Computed values

## monoclinic ordered GaAl₀.₅In₀.₅AsBi (space group No. 6)
PBE+D3 results
Γ-point frequency of the computational cell's topmost phonon branch: 308.9 cm-1

## NbW₃Te₆S₂, nanosheet
r2SCAN results
WF: 5.04 eV

## Ge5S7Se3 (space group P3m1), Cl substituting for S (site 6 of 7), 14.3% Cl
r2SCAN results
density of states within about 0.4 eV of the Fermi energy: 0.205 states/eV per atom

## Hf2SnS6 (space group P-3m1), Br substituting for S (site 3 of 3), 1 in 24
PBE results
remark: doubtful
total spin magnetic moment of the cell: 0.166 Bohr magnetons
highest spin moment of any atom: 0.044 Bohr magnetons

## rhombohedral ordered AlP₀.₄As₀.₆ (space group No. 160), substitutional lead impurity at the aluminum site (site 3 of 5), 1 in 15
PBEsol results
remark: doubtful: it relaxed to a cell whose proportions differ from the given one's by over 8%
total spin magnetic moment of the cell: 0.214 Bohr magnetons
highest spin moment of any atom: 0.027 Bohr magnetons

## w-InN
HSEsol results
calculated E_g^dir: 0.507 eV
observed: band gap 0.7 eV (photoluminescence)

## hexagonal KCaCO₃F (space group No. 187), neutral oxygen vacancy, 28-atom cell
PBE results
mean radial displacement of the defect's first coordination shell (positive outward): -0.242 Å
displacement d_max of the most displaced host atom: 0.242 Å

## monoclinic ordered Hf₃Sn₀.₅Si₀.₅O₈ (space group No. 12)
SevenNet-0 (machine-learned potential) results
modulus of rigidity (Hill average): 92.92 GPa
VRH-averaged elastic modulus E: 242.2 GPa
Γ-point frequency of the computational cell's topmost phonon branch: 785.0 cm-1
mixing enthalpy with respect to C2/m Hf₃SiO₈ and C2/m Hf₃SnO₈: 19.45 meV/atom
Poisson's ratio (Hill): 0.303
speed of sound (longitudinal, polycrystalline): 6.250 km/s

## monoclinic CdGeZn₂Sn₂O₈ (space group No. 12)
optB88-vdW results
ΔE_f: -1.61 eV/atom

## hexagonal niobium molybdenum nitride (Nb₂MoN₃) (space group No. 187)
LDA results
density of states within about 0.4 eV of the Fermi energy: 0.313 states/eV per atom

## o-HfO₂ (space group No. 29), substitutional zirconium impurity at the hafnium site, 25% Zr
GW (G0W0 from PBE) results
calculated widest DOS gap near the Fermi level E_F: 5.634 eV
calculated energy gap between occupied and unoccupied states: 5.634 eV
observed: undoped HfO2 (phase not stated): band gap 5.6 eV

## orthorhombic Ti₂CO₆ (space group No. 21)
HSE03 results
calculated band gap: 4.37 eV

## ScTaO4 (space group I-4m2)
r2SCAN results
electron effective mass: 0.51 m_0

## ordered BiSbSe₀.₅Te₂.₅, nanosheet
HSE06 results
electron affinity (EA): 4.32 eV

## In6Ga6S6Te5Se (space group P31m)
PET-OMat-S+D3(BJ) (machine-learned potential) results
modulus of rigidity (Hill average): 13.07 GPa
VRH-averaged elastic modulus E: 33.66 GPa
Γ-point frequency of the computational cell's topmost phonon branch: 296.6 cm-1
mixing enthalpy with respect to P6̄m2 InGaSSe and P6̄m2 InGaSTe: -0.028 meV/atom

## monoclinic GeSn₂N₄ (space group No. 6)
GLLB-SC results
electron effective mass: 0.17 m_0

## orthorhombic intermetallic SrPb (010) (space group No. 63), 18.6 Å film
PBE results
density of states within about 0.2 eV of the Fermi energy: 0.444 states/eV per atom

## In3GaAl2As6 (space group Pm)
PBEsol results
remark: doubtful: the gap is so narrow that the bands may be inverted
electron effective mass: 0.03 m_0

## Sc2Ge2S5 (space group P-3m1), Zr substituting for Sc, 1 in 8
SevenNet-0 (machine-learned potential) results
remark: doubtful: it includes the strain energy of another functional's geometry
substitutional energy: 0.62 eV

## Mg2SnGeO6 (space group R3)
HSE06 results
calculated widest DOS gap near the Fermi level E_F: 4.212 eV
calculated energy gap between occupied and unoccupied states: 4.212 eV

## ordered PbSe₀.₅S₀.₅, nanosheet
optB88-vdW results
ionization potential: 4.62 eV

## orthorhombic intermetallic Fe₂Co₂PtNi (010) (space group No. 38), 3.6 Å film
r2SCAN results
remark: doubtful: it includes the strain energy of another functional's geometry
surface energy: 2.36 J/m2

## α-cristobalite SiO₂ (100), 7.6 Å film
LDA results
remark: doubtful: it includes the strain energy of another functional's geometry
surface energy: 0.43 J/m2
observed: SiO2 (amorphous): mean surface energy 0.27 J/m² (surface enthalpy)

## orthorhombic Ga₃AsSb₂ (space group No. 44)
PBEsol results
ΔE_f: -0.18 eV/atom

## SnGeSiN₄, (100) slab, about 14 Å thick (on the ordered crystal's own axes), with Hf for the outermost Sn
PBEsol results
calculated band gap: 0.00 eV

## rhombohedral GeSb₂Te₄ (space group No. 160), nanosheet, 2 layers
rVV10 results
remark: doubtful
WF: 5.37 eV

## CuPt-ordered GaP₀.₅As₀.₅ (112̄0), 6.0 Å film
PBE0@PBE results
calculated band gap: 1.67 eV
observed: bulk GaP0.5As0.5 (alloy, F-43m): band gap 2.0 eV (300 K)

## trigonal Mn₂VSbTe₅ (space group No. 156), nanosheet, 2 layers
PBE+D3(BJ) results
mean NN distance: 2.819 Å
vertical height h between the lowest and highest atoms: 29.79 Å
avg. interlayer spacing: 16.26 Å

## ordered Sn₀.₇₅Si₀.₂₅S₂, neutral silicon on the tin site (site 1 of 2) in a sheet, 24-atom cell
HSE06@PBE results
calculated widest DOS gap near the Fermi level E_F: 2.034 eV
calculated energy gap between occupied and unoccupied states: 2.034 eV

## C15 Laves phase TaV₂, neutral vanadium vacancy, 24-atom cell
WC results
density of states within about 0.4 eV of the Fermi energy: 1.185 states/eV per atom

## hexagonal ReSTe (space group No. 186), nanosheet, 4 layers
PBE+D3(BJ) results
energy of cleavage: 0.71 J/m2

## trigonal mercury telluride (HgTe) (space group No. 154), (101̄0) facet, 15.1 Å film
HSE06@PBE results
electron affinity (EA): 4.14 eV
observed: HgTe (F-43m): electron affinity 5.5 eV